Calculated properties

Calculations on the (11-20) surface of InAl3PAs3 in P3m1 (4.0 Å film) with HSE06 yield a computed bandgap of 2.7 eV.

With HSE06, we obtain for K₃WS₄ in I-43m, cubic a computed bandgap of 0.0 eV.

Calculations on SnGe3O4 in P1 with r2SCANh yield a computed bandgap of 2.6 eV.

With HSE06, we obtain for Co₃Si₂Ge₂ in Cm, monoclinic a computed bandgap of 0.0 eV.

Calculations on NbRuRhAl in P4mm, tetragonal with PBEsol yield a computed bandgap of 0.0 eV.

With HSE12, we obtain for Tl₂O₆BrCl in R3m, rhombohedral a computed bandgap of 5.8 eV.

Calculations on the (110) facet of YAuAgIn in F-43m, cubic (9.7 Å thick film) with HSE06 yield a computed bandgap of 0.0 eV.

With HSE06, we obtain for the (110) facet of AgCu₂GaS₄ in Pmn2₁, orthorhombic (9.7 Å thick film) a computed bandgap of 0.0 eV.

Calculations on RhPtPd2Ga2 in Pmc21 with HSE06 yield a computed bandgap of 0.0 eV.

With HISS, we obtain for the (100) surface of Ni7Ge2Si in I4/mmm (7.2 Å film) a computed bandgap of 0.0 eV.

Calculations on Ti2TaIr in P4/mmm with HSE06 yield a computed bandgap of 0.0 eV.

Calculations on the (010) surface of Ca2Ir2InSn3 in Cm (10.8 Å film) with HSE06 yield a computed bandgap of 0.0 eV.

Calculations on the (11-20) facet of CdInAsS in R3m, rhombohedral (10.6 Å thick film) with HISS yield a computed bandgap of 2.1 eV.

Calculations on Li2BaAsP in Fmm2 with PBEsol (remark: doubtful: the gap is so narrow that the bands may be crossed or inverted) yield a computed bandgap of 0.1 eV.

Calculations on the (10-10) surface of Ba6Pt2Au in P-31m (13.7 Å film) with HSE06 yield a computed bandgap of 0.0 eV.

Calculations on the (110) facet of ScTa₄Fe₅ in P4/mmm, tetragonal (8.6 Å thick film) with HSE06 yield a computed bandgap of 0.0 eV.

With HISS, we obtain for the (0001) facet of Fe₆Ga in R-3m, rhombohedral (17.1 Å thick film) a computed bandgap of 0.0 eV.

Calculations on the (100) facet of Ba₂YO₃F in P4/nmm, tetragonal (6.5 Å thick film) with HSE06 yield a computed bandgap of 3.4 eV.

With HSEsol, we obtain for Mg₂ZnCdS₃Se in P4/mmm, tetragonal a computed bandgap of 0.0 eV.

Calculations on IrSn4 in Ccce with vdW-DF-cx yield a computed bandgap of 0.0 eV. Experiment gives IrSn4 (I41/acd) a band gap of 0 eV (a metal, no gap).

With HISS, we obtain for Ca₂CdBi₂ in Cmc2₁, orthorhombic a computed bandgap of 0.6 eV.

Calculations on Rb₂AgVSe₄ in Fddd, orthorhombic with HSE06 yield a computed bandgap of 2.0 eV.

With HSE03, we obtain for Hf₂ZrW₃N₆ in P3, trigonal a computed bandgap of 0.0 eV.

With HSE06, we obtain for Sr₂Cu in Pnma, orthorhombic a computed bandgap of 0.0 eV.